Computed values

Ga6BAs3Sb4 (R3m); PET-OMat-S (machine-learned potential); formation enthalpy: -0.08 eV per atom
MnS (manganous sulfide) (I-4m2); DFT-r2SCAN (remark: doubtful); conduction-band effective mass: 1.47 m_e
ordered MgSn0.5Si0.5O3 (R3), (10-10)-plane biaxial strain: +1.5%; DFT-PBE; calculated Eg^dir: 3.344 eV
Lu3MnO6 (Cmc21); PBE+U; a-axis lattice constant: 8.793 Å; unit cell dimension b: 10.66 Å; c: 5.331 Å
VTaNbC3 (P3m1); DFT-PBE; DOS within ~0.2 eV of EF: 0.431 states/eV per atom
LuF3 (lutetium(III) fluoride) (Pm-3m); AM05; V/N: 19.6 Å3/atom
Ta2F (Fmmm); RPBE; DOS within ~0.2 eV of EF: 0.591 states/eV per atom; Fermi velocity averaged over the Fermi surface: 5.080 10⁵ m/s
zinc-blende GaN (F-43m); GW (G₀W₀@PBE); calculated band gap Eg: 2.73 eV [experiment: band gap = 3.3 eV (zincblende, 0 K, direct)]
cubic monostrontium ruthenate; DFT-r2SCAN (remark: not the ground state); DOS within ~0.2 eV of EF: 0.231 states/eV per atom; near-EF spin polarization: -60.49 %; maximum local spin moment: 1.610 Bohr magnetons [experiment: SrRuO3 (Pnma): ordered moment = 1.4 μB (for Ru, neutron powder diffraction)]
HfCo2 (Fd-3m); MACE-MPA-0 (machine-learned potential); V/N: 13.6 Å3/atom [experiment: volume = 13.68 Å³/atom (diffraction)]
Ga2Al2PN3 (Pmm2); DFT (LDA); calculated band gap Eg: 0.00 eV
Hf2N2Se (P-3m1); DFT-PBEsol; bulk modulus B: 172 GPa
BiSc3Se2Te4, 2D slab; DFT (LDA) (remark: doubtful); ionization potential: 5.94 eV
ordered Sn0.5Ge0.5 (P63/mmc); DFT-PBEsol (remark: doubtful); density of states at the Fermi level: 0.462 states/eV per atom; Fermi velocity averaged over the Fermi surface: 10.65 10⁵ m/s
NiO (nickelous oxide) (P42/mmc); DFT-PBE (remark: without LO-TO splitting); top zone-centre optical mode: 646 cm-1 [experiment: NiO (R-3m): highest zone-centre phonon = 398.6 cm⁻¹ (295 K, infrared reflectivity)]
ZrWS2 (Pmm2), ε_[010] = -3%, uniaxial; rev-vdW-DF2; V/N: 15.9 Å3/atom
V3GeSe8, 2D slab; revPBE; net magnetization: 0.07 μ_B/atom
InGa2Sb2As (P3m1); DFT-PBE; DOS within ~0.2 eV of EF: 0.069 states/eV per atom
PbSnCl6 (R3); PBE+D3(BJ); formation enthalpy: -1.16 eV per atom
ordered CdSe0.5Te0.5 (P3m1), (0001) plane strained biaxially by +3%, remaining dimensions unchanged; DFT-HSE06; calculated Eg^dir: 0.982 eV
ordered MgSe0.75Te0.25 (P3m1); DFT-PBEsol; formation enthalpy: -1.10 eV per atom
Cd2As3I (C2/c), (001)-plane biaxial strain: +1.5%; DFT-PBE; hole effective mass mh* harmonically averaged over directions: 0.498 m_e
ordered Hg0.5Mg0.5Se (P3m1); DFT-PBEsol; formation enthalpy: -0.69 eV per atom
LaScFe4 (F-43m), ε_[001] = +3%, uniaxial; DFT-PBEsol; V/N: 15.0 Å3/atom